Simulation summary

When orthorhombic ThOs2SiC [Cmcm] is calculated with r2SCAN meta-GGA, the computed band gap Eg is 0.00 eV.
When monoclinic SOBr2 [P21/c] is calculated with HSE06 hybrid DFT, the computed band gap Eg is 3.62 eV.
When vacancy-ordered double perovskite cesium hexaiodotellurate is calculated with HSE06 hybrid DFT, the computed band gap Eg is 1.77 eV. In experiments on Cs2TeI6 (Fm-3m), the optical gap is 1.52 eV (optical).
We ran GGA-PBE on orthorhombic MnSiB [Pmn21] and found that its computed band gap Eg is 0.00 eV.
We ran HSE06 hybrid DFT on orthorhombic Ca2CdAs2 [Cmc21] and found that its computed band gap Eg is 1.55 eV. In the lab, Ca2CdAs2 (Cmc21) shows a band gap of 1.0 eV (UV/vis absorption).
We ran r2SCAN meta-GGA on MgPd3HgIn [P4/nmm] and found that its computed band gap Eg is 0.00 eV.
We ran r2SCAN+U on orthorhombic cobalt(III) oxyfluoride [Pmn21] and found that its computed band gap Eg is 1.69 eV.
When tetragonal BaSr2Hf2O7 [I4/mmm] is calculated with r2SCANh, the computed band gap Eg is 5.03 eV.
When BeTiN2 [P3m1] (start: r²SCAN) is calculated with GW (G₀W₀@r2SCAN), the computed band gap Eg is 2.27 eV.
We ran r2SCAN meta-GGA on hexagonal Mo3C2 [P63/mmc] and found that its computed band gap Eg is 0.00 eV. As measured, it has a band gap of 0 eV (complex hexagonal, a metal, no gap).
We ran HSE06 hybrid DFT on orthorhombic BaCuSbSe3 [Cmcm] and found that its computed band gap Eg is 1.05 eV.
When ZrCuSiAs-type LaZnAsO is calculated with r2SCAN+rVV10, the computed band gap Eg is 0.84 eV. In the lab, it shows a band gap of 1.5 eV (tetragonal ZrCuSiAs-type, quoted from earlier work).
We ran GGA-PBE on tetragonal KSrBi [P4/nmm] and found that its computed band gap Eg is 0.62 eV.
When tetragonal BaCoN [P42/mmc] is calculated with r2SCAN meta-GGA, the computed band gap Eg is 0.00 eV.
We ran r2SCAN+rVV10 on orthorhombic iron sesquisulfide [Cmc21] and found that its computed band gap Eg is 0.59 eV.
We ran HSE06 hybrid DFT on La2ZnTiO6 [C2/m] and found that its computed band gap Eg is 4.82 eV. When La2ZnTiO6 (P21/c) is measured, the band gap is 3.9 eV (powder, diffuse reflectance).
When monoclinic caesium auride [C2/c] is calculated with HSE06 hybrid DFT, the computed band gap Eg is 1.58 eV. Experiment gives CsAu (Pm-3m) an optical gap of 2.6 eV (optical absorption).
When 2H-niobium disulphide is calculated with HSE06 hybrid DFT, the computed band gap Eg is 0.00 eV. Experiment gives NbS2 (P63/mmc) a band gap of 0 eV (2H, a metal, no gap).
When orthorhombic cobalt phosphoselenide [Pmn21] is calculated with r2SCAN+rVV10, the computed band gap Eg is 0.00 eV.
We ran r2SCAN+rVV10 on orthorhombic iron orthoniobate [Pnc2] and found that its computed band gap Eg is 1.86 eV. Measurements on FeNbO4 (phase not stated) find an optical gap of 2.05 eV (indirect, photoelectrolysis quantum efficiency).
When rhombohedral barium cerium oxide [R-3c] is calculated with GGA-PBE, the computed band gap Eg is 2.21 eV. As measured, BaCeO3 (Pnma) has an optical gap of 3.1 eV (powder, onset of absorption edge, air-annealed, optical transmission).
When cubic sodium tetrathiotantalate [P-43n] is calculated with r2SCAN+rVV10, the computed band gap Eg is 2.81 eV.
When Ac3NS3 [P63/m] is calculated with HSE06 hybrid DFT, the computed band gap Eg is 2.52 eV.
We ran DD-r2SCANH with spin-orbit coupling on rhombohedral CdAlSbTe [R3m] and found that its computed band gap Eg is 1.79 eV.
We ran r2SCAN+rVV10 on orthorhombic RbYbBr3 [Pnma] and found that its computed band gap Eg is 0.86 eV.
We ran r2SCAN meta-GGA on ErNi4As2 [P42/mnm] (remark: 4f levels left out) and found that its computed band gap Eg is 0.00 eV.
We ran r2SCAN meta-GGA on tetragonal ordered Ba0.5Sr0.5ZrO3 [I-42m] and found that its computed band gap Eg is 4.05 eV.
When orthorhombic TlCuZrSe3 [Cmcm] is calculated with r2SCAN meta-GGA, the computed band gap Eg is 0.54 eV.
When AlOI [Pca21] is calculated with HSE06 hybrid DFT, the computed band gap Eg is 2.80 eV.
When orthorhombic RbSiON [Pca21] is calculated with HSE06 hybrid DFT, the computed band gap Eg is 5.37 eV.
When cubic Rb2CaMgF6 [Fm-3m] is calculated with r2SCAN meta-GGA, the computed band gap Eg is 7.95 eV.
When monoclinic Os3As2P4 [P2/m] is calculated with HSE06 hybrid DFT, the computed band gap Eg is 1.34 eV.